DFT results

With rSCAN, we obtain for the (100) surface of ScVSi2 in Pmn21 (5.4 Å film) a calculated band gap of 0.00 eV.

With PW91, we obtain for a nanosheet of platinum(IV) sulfide in P-3m1, #164 (2 ML) a calculated band gap of 0.76 eV. In the lab, PtS2 (P-3m1) shows an optical gap of 1.6 eV (nanostructure, 1 layer).